DFT results

According to rigid-ion Morse (force field), Mn2ZrTiO6 [R3] (+3.6% biaxial strain in the (0001) plane, other dimensions held) (remark: not the ground state) has a strain energy of 30.00 meV atom⁻¹ and an average in-plane stress (tensile positive) of 10.36 GPa. At the PBE level, MgAl2ZrO6 [R32] (at 4.5 GPa) shows a volumetric strain of -2.281 %. According to PBE+D3(BJ), WMo3S8 [Imm2] has a computed direct band gap of 1.497 eV. At the r²SCAN level, Sr2CdTeO6 [C2/m] shows a computed direct band gap of 2.534 eV. Measurements on Sr2CdTeO6 (P21/c) find a band gap of 3.8 eV (powder, diffuse reflectance).